Calculated properties

Within MACE-MPA-0 (machine-learned potential), V3Si5C8 (P3m1) (remark: without LO-TO splitting) is found to have a highest Γ-point phonon frequency of 732 cm^-1.

Bi3 Sb2 Se1 (Immm, #71) was studied in hybrid DFT (HSE06) (remark: without LO-TO splitting), where its highest Γ-point phonon frequency equals 123 cm^-1.

Within PET-OMAD-S+D3(BJ) (machine-learned potential), Na2ZnSiSe4 (I-4) (remark: doubtful: it relaxed to a cell whose proportions differ from the given one's by over 8%; without LO-TO splitting) is found to have a highest Γ-point phonon frequency of 430 cm^-1.

InSn2Sb3 (Cmcm) was studied in PET-OMat-S (machine-learned potential) (remark: without LO-TO splitting), where its highest Γ-point phonon frequency equals 122 cm^-1.

Ag2 Cl6 Sn1 (R-3, #148) was studied in rev-vdW-DF2 (remark: without LO-TO splitting), where its highest Γ-point phonon frequency equals 279 cm^-1.

Within MACE-MPA-0 (machine-learned potential), Bi3 I1 O4 (P4/mmm, #123) (remark: without LO-TO splitting) is found to have a highest Γ-point phonon frequency of 468 cm^-1.

Br5 Cu3 K2 (C2/m, #12) was studied in SevenNet-l3i5+D3(BJ) (machine-learned potential) (remark: without LO-TO splitting), where its highest Γ-point phonon frequency equals 186 cm^-1.

Al1 Co4 Pt4 (I4/mmm, #139) was studied in DFT (r2SCAN) (remark: without LO-TO splitting), where its highest Γ-point phonon frequency equals 349 cm^-1.

F1 Lu1 S1 (R-3m, #166) (+2.25% shear strain between [0001] and [11-20]) was studied in DFT-PBEsol (remark: without LO-TO splitting), where its highest Γ-point phonon frequency equals 463 cm^-1.

Within MACE-MPA-0 (machine-learned potential), Co1 Fe1 Ni1 V1 (Pmmm, #47) (remark: without LO-TO splitting) is found to have a highest Γ-point phonon frequency of 280 cm^-1.

Within DFT-PBEsol, ε-FeSi (P213, #198) (remark: without LO-TO splitting) is found to have a highest Γ-point phonon frequency of 482 cm^-1. Experimentally, FeSi (P213) has a highest zone-centre phonon of 454 cm⁻¹ (cubic B20, single crystal, 4 K, far-infrared reflectivity).

C6H4ClNO2 (P1, #1) (at 2 GPa) was studied in rVV10 (remark: without LO-TO splitting), where its highest Γ-point phonon frequency equals 3151 cm^-1.

Within rVV10, As2 P1 Sn1 (R3m, #160) (remark: without LO-TO splitting) is found to have a highest Γ-point phonon frequency of 340 cm^-1.

Within DFT (r2SCAN), Co1 Mn1 Nb1 Si2 (I-4m2, #119) (remark: not the ground state; doubtful; without LO-TO splitting) is found to have a highest Γ-point phonon frequency of 536 cm^-1.

Within PET-OMat-S (machine-learned potential), Co1 Cu6 (R-3, #148) (remark: without LO-TO splitting) is found to have a highest Γ-point phonon frequency of 243 cm^-1.

Within EAM (force field), Ag3 Au8 (C2/m, #12) (remark: without LO-TO splitting) is found to have a highest Γ-point phonon frequency of 153 cm^-1.

Within hybrid DFT (HSE06), Al2 Cu4 Y3 (C2/m, #12) (remark: without LO-TO splitting) is found to have a highest Γ-point phonon frequency of 301 cm^-1.

Ag1 Al3 Cu2 (P-3m1, #164) was studied in EAM (force field) (remark: without LO-TO splitting), where its highest Γ-point phonon frequency equals 272 cm^-1.

Pb3 Pd2 Zr1 (Fmm2, #42) was studied in DFT (r2SCAN) (remark: without LO-TO splitting), where its highest Γ-point phonon frequency equals 154 cm^-1.

MnNi5Fe2 (I4/mmm) was studied in PET-OMat-S (machine-learned potential) (remark: without LO-TO splitting), where its highest Γ-point phonon frequency equals 285 cm^-1.

Within DFT-PBEsol, Ir4Zn3In3 (P2/m) (remark: without LO-TO splitting) is found to have a highest Γ-point phonon frequency of 242 cm^-1.

Bi1 Li2 O6 Ta1 (R3, #146) was studied in DFT-PBEsol (remark: without LO-TO splitting), where its highest Γ-point phonon frequency equals 771 cm^-1.

C40H60N2O6 (P-1, #2) (at 1 GPa) was studied in r2SCAN+D3(BJ) (remark: without LO-TO splitting), where its highest Γ-point phonon frequency equals 3247 cm^-1.

Within rVV10, C18H4F4N4Se4 (P-1, #2) (remark: without LO-TO splitting) is found to have a highest Γ-point phonon frequency of 3136 cm^-1.